Co3Ni2Pt [C2/m]
functional: r2SCAN
formation energy per atom: -0.03 eV per atom

B2 Cs1 O6 Ta1 [Cm]
functional: HSE06
calculated smallest direct gap: 5.29 eV

B2 Be1 Fe3 V3 [P-62m]
functional: PBE
formation energy per atom: -0.46 eV per atom

Co1 Ni4 O8 [C2/m]
functional: r2SCAN+U
Li insertion capacity: 63 mAh/g
average Li intercalation voltage: 3.95 V

zinc-blende CoO
functional: r2SCAN
max. atomic moment: 2.28 μB
saturation magnetic polarisation Js: 0.00 T
energy by which FM order is favored over the best competing order: -140.3 meV per magnetic atom
observed: CoO (Fm-3m): ordered moment = 3.98 μB (for Co)

C5 Hf1 Ta4 [P6_3/mmc]
functional: r2SCAN
density: 13.94 g/cm^3
energy above the convex hull of competing phases: 23 meV/atom
cohesive energy: 8.39 eV per atom
N(EF): 0.22 per eV per atom

F6 Ga1 Li1 Tl2 [Fm-3m], compare: mixture
functional: PBEsol
V_PBEsol: 13.74 Å³/atom
formation energy calculated with the PBEsol functional: -2.370 eV per atom

L-SbOF [Pnma]
functional: r2SCAN
density: 5.13 g/cm^3
energy above the convex hull of competing phases: -8 meV/atom
cohesive energy: 4.00 eV per atom

Cd4 Na1 P3 [R-3m]
functional: r2SCAN
total magnetic moment per atom: 0.00 Bohr magnetons per atom

RbSb [P212121]
functional: HSE06
calculated smallest direct gap: 1.13 eV
observed: band gap = 0.88 eV

PrRu2Si2 [I4/mmm]
functional: PBE
atomic volume: 17.7 Å³/atom

Co1 Fe4 Mn1 Si2 [R3m]
functional: r2SCAN
atomic volume: 11.1 Å³/atom

Ga3 Ni2 Y1 [P6/mmm]
functional: r2SCAN
atomic volume: 15.4 Å³/atom

Br2 I2 Li1 Lu1 [P2/c]
functional: r2SCAN+rVV10
total magnetic moment per atom: 0.00 Bohr magnetons per atom

Ni1 O2 Pd1 [P6_3/mmc]
functional: r2SCAN
density: 7.68 g/cm^3
energy above the convex hull of competing phases: -20 meV/atom
cohesive energy: 4.51 eV per atom
N(EF): 0.35 per eV per atom

Ba2Gd5H12 [I4/mmm]
functional: r2SCAN
formation energy per atom: -0.65 eV per atom

SiP [P63/mmc]
functional: r2SCAN+rVV10
atomic volume: 20.6 Å³/atom
observed: SiP (Cmc21): volume = 20.64 Å³/atom (293 K, diffraction)

Cl5 Cr1 Tl3 [P4/mbm]
functional: r2SCAN+U+rVV10
formation energy per atom: -1.20 eV per atom

Cr1 F5 V1 [C2/c]
functional: HSE06
calculated smallest direct gap: 2.93 eV

Ce3PbB [Pm-3m]
functional: PBE
atomic volume: 26.8 Å³/atom

AlP3O9 [P-3c1]
functional: r2SCAN+rVV10
atomic volume: 12.2 Å³/atom
observed: volume = 12.20 Å³/atom (293 K, diffraction)

UCu2P2 [P-3m1]
functional: r2SCAN
atomic volume: 16.9 Å³/atom

H2 Mg1 [P6_3/mmc]
functional: r2SCAN
density: 1.64 g/cm^3
energy above the convex hull of competing phases: 245 meV/atom
cohesive energy: 2.15 eV per atom
observed: H2 Mg1 (P42/mnm): cohesive energy = 2.27 eV per atom; H2 Mg1 (tetragonal, P42/mnm): density = 1.45 g/cm³ (298 K)

Pd2PtCu [Cmmm]
functional: PBEsol
formation energy per atom: -0.10 eV per atom

C1 La6 N1 Pb2 [Fm-3m]
functional: r2SCAN
total magnetic moment per atom: 0.00 Bohr magnetons per atom

Cd1 Na2 O4 Si1 [I-42m]
functional: r2SCAN
atomic volume: 13.5 Å³/atom

Ag1 Gd1 S3 Sr1 [C2/m]
functional: r2SCAN+rVV10
atomic volume: 23.6 Å³/atom

cervantite (SbO2)
functional: r2SCAN+rVV10
bulk modulus B0: 112 GPa
observed: bulk modulus = 143 GPa (α)

Al1 Au1 La1 [Imm2]
functional: r2SCAN
formation energy per atom: -0.82 eV per atom

Ba1 O3 Te1 [R3m]
functional: HSE06
calculated smallest direct gap: 2.85 eV
observed: Ba1 O3 Te1 (P21/m): smallest direct gap = 3.8 eV (powder, diffuse reflectance)

Fe1 Mo1 O7 V1 [Cc]
functional: PBE
formation energy per atom: -1.86 eV per atom

Cl2 O11 Ti3 W2 [P-1]
functional: r2SCAN+rVV10
total magnetic moment per atom: 0.00 Bohr magnetons per atom